crystal & space group & case & method & remark & magnetization M [μ_B/atom] & measured \\
\hline
Cs6CoZnCl10 & I-42m & -2.4% uniaxial strain along [110] & revPBE & - & 0.2 & - \\
La-Mn-Al compound LaMn$_{4}$Al$_{8}$ & I4/mmm, No. 139 & -2.25% equibiaxial strain in (001) & LDA & - & 0.7 & - \\
Nd-Au-Cd compound NdAuCd & P6$_{3}$/mmc, No. 194 & - & r²SCAN+D3(BJ) & doubtful: the run may have ended in a false, metastable or unconverged electronic or spin state & 1.1 & - \\
GdPt9Cd2 & P4/mbm & - & PBE+U & - & 0.6 & - \\
Bi2FeAlO6 & R3 & +3% biaxial strain in the (0001) plane & PBEsol & not the ground state & 0.5 & - \\
MgAgNiF6 & P-31c & - & r2SCAN & - & 0.3 & - \\
Ni & Im$\bar{3}$m, No. 229 & - & PBE & - & 0.5 & Ni (bcc, Im-3m): saturation moment per atom = 0.52 μB (film, grown on GaAs(100), thickness up to 3.5 nm) \\
Mn-Fe-Co compound Mn$_{2}$FeCo & P4mm, No. 99 & -0.75% equibiaxial strain in (110) & PW91 & - & 1.7 & - \\
SrPbNd$_{4}$O$_{8}$ (strontium lead neodymium oxide) & Amm2, No. 38 & - & r2SCAN & - & 0.9 & - \\
NiAs-type MnSb & P63/mmc & spins alternating (0001) planes & PBE & - & 0.0 & MnSb (P63/mmc): saturation moment per atom = 1.75 μB \\
Cr$_{2}$Te$_{3}$ (chromium telluride) & R$\bar{3}$, No. 148 & ε_[0001] = +1.2%, uniaxial & PBEsol & - & 0.0 & unstrained CrTe1.5 (alloy, P-31c): saturation moment per atom = 0.72 μB (5 K, magnetisation isotherm) \\
NiFe & P4mm & started as Cmm2 & PBE & - & 1.6 & Fe0.5Ni0.5 (alloy, Fm-3m): saturation moment per atom = 1.65 μB (magnetisation) \\
NiAsS$_{3}$ & - & nanosheet, lattice parameters set to NiPS$_{3}$ values & HSEsol & - & 0.4 & - \\
AgCoO$_{2}$ (silver cobalt oxide) & P4/mmm, No. 123 & - & PBE & not the ground state & 0.8 & - \\
FeCrSi2 & P21 & - & RPBE & - & 0.3 & - \\
LiCoF4 & P21/c & -3% uniaxial strain along [100] & PBE & not the ground state & 0.7 & - \\
Co$_{3}$TeO$_{6}$ & P$\bar{1}$, No. 2 & - & r2SCAN & - & 0.0 & - \\
Y-Fe-In compound Y$_{3}$Fe$_{2}$In$_{7}$ & R$\bar{3}$m, No. 166 & - & PBE & - & 0.4 & - \\
Ag5CoO4 & Pmn21 & - & PBE+U & - & 0.0 & - \\
Na$_{2}$MgV$_{2}$O$_{7}$ (sodium magnesium vanadium oxide) & P$\bar{4}$2$_{1}$m, No. 113 & - & r2SCAN & - & 0.0 & - \\
NiCo$_{2}$Si (nickel cobalt silicide) & Fm$\bar{3}$m, No. 225 & - & r2SCAN & - & 0.8 & - \\
Mn$_{6}$SSe$_{4}$Te & P3m1, No. 156 & - & AM05 & - & 2.4 & - \\
Fe-Co-Pd compound Fe$_{2}$CoPd & P4/mmm, No. 123 & - & PBE & - & 1.9 & - \\
VSeTe & - & nanosheet, uniaxial strain ε$_{yy}$ = +0.75%, y in-plane and ⊥ shortest lattice vector & PBE & - & 0.3 & - \\